Calculated properties

Ti₃CrCN₃ in Cm, monoclinic, uniaxial strain ε = -3% along [001]
functional: PBEsol
volume: 9.0 Å³/atom

Bi₂O₂BrI in P4mm, tetragonal
functional: PBE+D3
volume: 23.3 Å³/atom

Ta₂NbMoCo₈ in P3m1, trigonal, ε_biax = +1.6% in the (0001) plane
functional: PET-OMat-S (machine-learned potential)
volume: 12.7 Å³/atom

W₂Mo₂Te₅SSe₂ in Cm, monoclinic, ε_biax = +1.2% in the (100) plane
functional: r2SCAN+rVV10
volume: 23.9 Å³/atom

Au in Fm-3m
functional: PET-OMat-S (machine-learned potential)
volume: 17.9 Å³/atom
experimental value: volume 16.88 Å³/atom (293 K, diffraction)

CoAgCu in P3m1, trigonal
functional: EAM (force field)
volume: 13.7 Å³/atom

ordered InSe₀.₅S₀.₅ in R3m, rhombohedral
functional: PET-OMat-S+D3(BJ) (machine-learned potential)
volume: 27.8 Å³/atom

Sn2SSe in Amm2, -0.5% biaxial strain in the (001) plane
functional: rev-vdW-DF2
volume: 25.3 Å³/atom

gamma-Ta₅Si₃
functional: PET-OMat-S (machine-learned potential)
volume: 16.1 Å³/atom
experimental value: Ta5Si3 (I4/mcm): volume 15.44 Å³/atom (diffraction)

HfTaCN in P4/mmm, tetragonal
functional: PBE
volume: 11.5 Å³/atom

Fe3Co2Ni in P4/mmm, -3.6% biaxial strain in the (001) plane
functional: PET-OMat-S (machine-learned potential)
volume: 11.5 Å³/atom

Ru₄Pt₂NiAl₇ in P4mm, tetragonal, at a pressure of 2 GPa
functional: r²SCAN
volume: 13.2 Å³/atom

InAl3O6 in R3, -2% biaxial strain in the (0001) plane
functional: PBEsol
volume: 9.2 Å³/atom

HfZr₂TiO₈ in I4̄, tetragonal
functional: PBE
volume: 11.2 Å³/atom

ZrNbN₂ in P3̄m1, trigonal
functional: PBEsol
volume: 11.1 Å³/atom

MnTe in P6₃/mmc, hexagonal, at a pressure of 4 GPa
functional: SevenNet-l3i5 (machine-learned potential)
volume: 17.0 Å³/atom
experimental value: MnTe (Fm-3m) at ambient pressure: volume 26.73 Å³/atom (diffraction)